First-principles data

HSE06 run on tetragonal Co2GaIr2Mn2Si [#115], +1.5% (001) biaxial strain finished: cell volume per atom = 13 Å³/atom
PBEsol run on monoclinic Pb3Pt3STe5 [#8] finished: cell volume per atom = 28 Å³/atom
PBEsol run on trigonal Bi2O6Pb [#162], at a pressure of 7.5 GPa finished: cell volume per atom = 15 Å³/atom
rVV10 run on orthorhombic carbon disulfide [#62] finished: cell volume per atom = 25 Å³/atom
PBEsol run on monoclinic La8Pt2S3Se2Te [#12], -1.5% (100) biaxial strain finished: cell volume per atom = 26 Å³/atom
HSE06 run on orthorhombic silver thioarsenate [#31], at a pressure of 2 GPa finished: cell volume per atom = 22 Å³/atom [measured: Ag3AsS4 (Pmn21) at ambient pressure: volume = 22.33 Å³/atom (diffraction)]
MACE-MPA-0 (machine-learned potential) run on cubic Cs2I6Th [#225] finished: cell volume per atom = 52 Å³/atom
r2SCAN+D3(BJ) run on trigonal HfMo2Se8 [#164] finished: cell volume per atom = 28 Å³/atom
r2SCAN run on tetragonal Li2S4SbY [#119] finished: cell volume per atom = 20 Å³/atom
PBEsol run on orthorhombic CdClCs2I3 [#71] finished: cell volume per atom = 42 Å³/atom
HSE06 run on Ti2HfMoC4 [C2/m] finished: cell volume per atom = 11 Å³/atom
PBEsol run on monoclinic CuLa2OP2 [#12], -1.5% (001) biaxial strain finished: cell volume per atom = 19 Å³/atom
r2SCAN run on OI-hafnia, +1% strain applied along the [100] axis finished: cell volume per atom = 11 Å³/atom [measured: unstrained HfO2 (Pbca): volume = 11.04 Å³/atom (diffraction)]
r2SCAN run on tetragonal Fr2H4Ni [#139], at a pressure of 4.5 GPa finished: cell volume per atom = 19 Å³/atom
EAM (force field) run on tetragonal Al3CoCu8Ti4 [#123], at a pressure of 12 GPa finished: cell volume per atom = 13 Å³/atom
PET-OMat-S (machine-learned potential) run on cubic Ba2FeO6Ru [#225], +1.5% strain applied along the [111] axis finished: cell volume per atom = 13 Å³/atom